{"formula": "trigonal NTaV", "sg": "#164", "xc": "PBEsol", "remark": "without LO-TO splitting", "highest optical phonon frequency at Γ [1/cm]": 618}
{"formula": "tetragonal Hg5S4Te", "sg": "#119", "xc": "PBEsol", "remark": "without LO-TO splitting", "highest optical phonon frequency at Γ [1/cm]": 257}
{"formula": "Ni4MgSb", "sg": "C2/m", "xc": "PBEsol", "remark": "without LO-TO splitting", "highest optical phonon frequency at Γ [1/cm]": 365}
{"formula": "monoclinic Cd3STe4Zn2", "sg": "#8", "case": "-1.2% biaxial strain parallel to (010)", "xc": "PET-MAD-S 1.6 (machine-learned potential)", "remark": "without LO-TO splitting", "highest optical phonon frequency at Γ [1/cm]": 289}
{"formula": "ZrTaSnS6", "sg": "P3m1", "case": "at 2 GPa", "xc": "r²SCAN+D3(BJ)", "remark": "without LO-TO splitting", "highest optical phonon frequency at Γ [1/cm]": 386}
{"formula": "trigonal Co2InPdSb", "sg": "#156", "xc": "HSE06", "remark": "without LO-TO splitting", "highest optical phonon frequency at Γ [1/cm]": 296}
{"formula": "anti-ThCr2Si2-type BiGd2O2", "case": "uniaxial ε_[001] = +1%, ε_⊥ = 0", "xc": "r2SCAN", "remark": "without LO-TO splitting", "highest optical phonon frequency at Γ [1/cm]": 507}
{"formula": "tetragonal AsBaPt2", "sg": "#122", "case": "under uniaxial strain of -2% in the [110] direction", "xc": "r2SCAN", "remark": "without LO-TO splitting", "highest optical phonon frequency at Γ [1/cm]": 316}
{"formula": "tetragonal CuLa2O2", "sg": "#139", "xc": "PBEsol", "remark": "without LO-TO splitting", "highest optical phonon frequency at Γ [1/cm]": 429}
{"formula": "rhombohedral GaIn3S4", "sg": "#160", "xc": "r²SCAN+D3(BJ)", "remark": "without LO-TO splitting", "highest optical phonon frequency at Γ [1/cm]": 315}
{"formula": "trigonal Hg2SeTe", "sg": "#156", "xc": "PET-MAD-S 1.6 (machine-learned potential)", "remark": "without LO-TO splitting", "highest optical phonon frequency at Γ [1/cm]": 171}
{"formula": "rhombohedral AsBa3H3Mg3N2", "sg": "#146", "xc": "HISS", "remark": "without LO-TO splitting", "highest optical phonon frequency at Γ [1/cm]": 1214}
{"formula": "orthorhombic AgNaRb2Se4Ti", "sg": "#21", "case": "P = 2 GPa", "xc": "PBEsol", "remark": "without LO-TO splitting", "highest optical phonon frequency at Γ [1/cm]": 340}
{"formula": "SrPb4Se5", "sg": "Immm", "xc": "PBEsol", "remark": "without LO-TO splitting", "highest optical phonon frequency at Γ [1/cm]": 158}
{"formula": "Na4Be4AsP3", "sg": "I4mm", "case": "at 3 GPa", "xc": "PBEsol", "remark": "without LO-TO splitting", "highest optical phonon frequency at Γ [1/cm]": 599}
{"formula": "rhombohedral carbon dioxide", "sg": "#166", "case": "P = 1.5 GPa", "xc": "r²SCAN+D3(BJ)", "remark": "without LO-TO splitting", "highest optical phonon frequency at Γ [1/cm]": 2346, "lab value": "CO2 (alpha-CO2 (cubic), Pa-3): highest zone-centre phonon 2344 cm⁻¹ (film, 65 K, infrared transmission spectroscopy)"}